crystal	symmetry	case	method	remark	average volume per atom [Å^3/atom]	measured
CuCaGe	P-6m2	-	r²SCAN+SOC	-	20	CuCaGe (Pna21): volume = 19.46 Å³/atom (diffraction)
Mo3Nb5	P4/mmm	pressurized to 1.5 GPa	r²SCAN+SOC	-	17	-
FeIr2Rh	I-4m2	at 6 GPa	DFT-LDA	doubtful	13	-
In3GaP4	Pmm2	-	HSE06 hybrid DFT	-	24	-
WPt2Ni	Pmmm	-	DFT-LDA	-	14	-
HgBeS2	Cm	-	PET-OMat-S (machine-learned potential)	-	20	-
Zr4Si3GeTe2Se2	Fmm2	-	SG4	doubtful: it relaxed to a cell whose proportions differ from the given one's by over 8%	19	-
Sn4ZnSe5	I4	-	PET-MAD-S 1.6 (machine-learned potential)	-	26	-